First-principles data

We ran DFT (PBEsol) on bismuth scandate (#161) and found that its energy of formation is -2.43 eV per atom. We ran DFT-LDA on Rb2Sn2O3 (R-3m) and found that its energy of formation is -1.67 eV per atom. We ran vdW-DF on Ge2Na6Zn (#12) (remark: doubtful: it includes the strain energy of another functional's geometry) and found that its energy of formation is -0.15 eV per atom. When Al2Ga4Se3S3 (Cm) is calculated with PBEsol+D3(BJ) (remark: doubtful: it includes the strain energy of another functional's geometry), the energy of formation is -0.67 eV per atom. We ran r2SCAN meta-GGA on Ag2Sr (#74) (remark: doubtful: it includes the strain energy of another functional's geometry) and found that its energy of formation is -0.29 eV per atom. We ran PET-MAD-S 1.6 (machine-learned potential) on Bi3Se4 (#166) (remark: doubtful: it includes the strain energy of another functional's geometry) and found that its energy of formation is -0.33 eV per atom. In experiments on it, the formation enthalpy is -204.5 kJ/mol (powder, 298 K, EMF of concentration cells). We ran DFT (PBE) on Al2Si2Sr (#164) (remark: doubtful: it includes the strain energy of another functional's geometry) and found that its energy of formation is -0.34 eV per atom. When Se4SnTa (#10) is calculated with r²SCAN+rVV10 (remark: doubtful: it includes the strain energy of another functional's geometry), the energy of formation is -0.64 eV per atom. When WSeTe (P63mc) is calculated with vdW-DF-cx (remark: doubtful: it includes the strain energy of another functional's geometry), the energy of formation is -0.29 eV per atom. We ran r²SCAN+D3(BJ) on a sheet of ZnGeCl6 (C2) (1 layer) and found that its energy of formation is -1.07 eV per atom. When C4Ca3CdO12 (#2) is calculated with MACE-MPA-0 (machine-learned potential), the energy of formation is -2.21 eV per atom. When rock-salt ZrN (Fm-3m) is calculated with DFT (PBEsol), the energy of formation is -1.97 eV per atom. Experimentally, it has a formation enthalpy of -366 kJ/mol (cubic). We ran rev-vdW-DF2 on NRe3 (#187) (remark: doubtful: it includes the strain energy of another functional's geometry) and found that its energy of formation is -0.15 eV per atom. When magnesium acetylide (#139) is calculated with DFT (PBE), the energy of formation is 0.36 eV per atom. In experiments on MgC2 (P42/mnm), the formation enthalpy is 87.85 kJ/mol (quoted from the NIST-JANAF tables). When an isolated sheet of MoSe4Ta (#12) (1 layer) is calculated with SevenNet-0 (machine-learned potential) (remark: doubtful: it includes the strain energy of another functional's geometry), the energy of formation is -0.78 eV per atom. When BaPd2PAs (P4mm) is calculated with SCAN (remark: doubtful: it includes the strain energy of another functional's geometry), the energy of formation is -0.87 eV per atom.